{"compound": "Ga₂AsSb", "space_group": "P3m1", "system": "+2.4% strain applied along the [112̄0] axis", "method": "LDA", "volume [Å³ per atom]": 25}
{"compound": "LaSbS₂F₂", "space_group": "Pmn2₁", "system": "under biaxial strain of +0.75% in the (001) plane", "method": "DD-r2SCANH", "computed band gap [eV]": 3.0}
{"compound": "MgTeO₄", "space_group": "I4̄", "method": "HSE06+BSE", "binding energy of the lowest direct exciton [eV]": 2.930, "energy of the lowest bright exciton [eV]": 2.999}
{"compound": "Cd₃HgS₂Se₂", "space_group": "R3m", "system": "under +2.25% shear between [0001] and [112̄0]", "method": "r2SCAN", "remark": "without LO-TO splitting", "highest zone-center phonon frequency [cm⁻¹]": 280}
{"compound": "lanthanum yttrium oxide", "space_group": "Imma", "method": "r2SCAN+rVV10", "volume [Å³ per atom]": 15}
{"compound": "CrCo₂ intermetallic", "space_group": "Immm", "method": "PBEsol", "bulk modulus [GPa]": 272}
{"compound": "palladium silicide (Pd₂Si₃)", "space_group": "P6₃/mmc", "system": "+2.4% strain applied along the [0001] axis", "method": "PBEsol+DMFT", "largest lasting moment of a d shell in the paramagnet [μB]": 0.000, "largest instantaneous moment of a d shell [μB]": 0.782, "mass enhancement of the quasiparticles": 1.009}
{"compound": "B1 hafnium carbide", "system": "under biaxial strain of +1% in the (111) plane", "method": "r2SCAN", "density of states within about 0.2 eV of the Fermi level [states/eV per atom]": 0.122, "energy relative to the unstrained cell [meV/atom]": 4.287, "mean in-plane stress, positive in tension [GPa]": 5.442}
{"compound": "copper silicide (Cu₄Si)", "space_group": "I4/m", "system": "+2.25% strain applied along the [001] axis", "method": "HSE06", "lowest optical phonon at the zone centre (negative if imaginary) [cm⁻¹]": 118.3}
{"compound": "ScSnTe", "space_group": "P4/nmm", "system": "at 4 GPa", "method": "HSE06", "lowest optical phonon at the zone centre (negative if imaginary) [cm⁻¹]": 17.48}
{"compound": "In4BAs2PSb2", "space_group": "Cm", "system": "-1.6% biaxial strain in the (001) plane", "method": "r2SCAN+D3(BJ)-ATM", "volume [Å³ per atom]": 26}
{"compound": "MgPd3Ni2", "space_group": "P-3m1", "method": "PET-OMat-S (machine-learned potential)", "formation energy [eV per atom]": -0.2}
{"compound": "Y2InCu3O6", "space_group": "C2/m", "system": "at 12 GPa", "method": "PBEsol", "static dielectric constant": 10}
{"compound": "rubidium silver lead fluoride (RbAgPbF₆)", "space_group": "P312", "method": "SevenNet-0 (machine-learned potential)", "bulk modulus [GPa]": 16}
{"compound": "Ir₃In₂Al intermetallic", "space_group": "P4/mmm", "system": "(001) in-plane biaxial strain of +3.6%, no out-of-plane cell relaxation", "method": "PET-OMat-S (machine-learned potential)", "remark": "without LO-TO splitting", "highest zone-center phonon frequency [cm⁻¹]": 309}
{"compound": "rubidium iridium sulfide (RbIrS₂)", "space_group": "R3̄m", "method": "WC", "hole mass (harmonic mean over directions) [m_e]": 0.809}
{"compound": "titanium vanadium molybdenum nitride (Ti₂VMoN₄)", "space_group": "P6̄m2", "method": "PBEsol", "density of states within about 0.2 eV of the Fermi level [states/eV per atom]": 0.549, "shear modulus (Hill average) [GPa]": 219.7, "Young's modulus (Hill average) [GPa]": 537.5, "elastic constant C11 [GPa]": 569.5, "elastic constant C12 [GPa]": 186.6, "elastic constant C13 [GPa]": 164.3}
{"compound": "Zn₂SiGeSe₆", "space_group": "R3", "method": "r2SCAN+rVV10", "remark": "doubtful: it includes the strain energy of another functional's geometry", "formation energy [eV per atom]": -0.4}
{"compound": "palladium nickel germanide (PdNiGe)", "space_group": "P4/nmm", "system": "under biaxial strain of -1.5% in the (110) plane", "method": "HSE06", "remark": "without LO-TO splitting", "highest zone-center phonon frequency [cm⁻¹]": 319}
{"compound": "orthorhombic nickel monosilicide", "space_group": "Pnma", "method": "r2SCAN", "volume [Å³ per atom]": 12, "experiment": "volume = 12.15 Å³/atom (diffraction)"}
{"compound": "MgZn2In2Se6", "space_group": "P1", "method": "LDA+U", "hole mass (harmonic mean over directions) [m_e]": 0.320}
{"compound": "CuAlCOCl4", "space_group": "P-1", "system": "+1% uniaxial strain along [100], other dimensions held", "method": "HSE06+D3(BJ)", "remark": "doubtful: the cell may not be fully relaxed", "computed band gap [eV]": 5.5}
{"compound": "K₂Na₂MgZn₃P₄", "space_group": "Fmm2", "system": "uniaxial [100] strain of +3%, laterally clamped", "method": "r2SCAN", "energy relative to the unstrained cell [meV/atom]": 5.258, "uniaxial stress, positive in tension [GPa]": 2.480}
{"compound": "NiZrO3", "space_group": "R-3", "method": "rigid-ion Morse (force field)", "volume [Å³ per atom]": 12}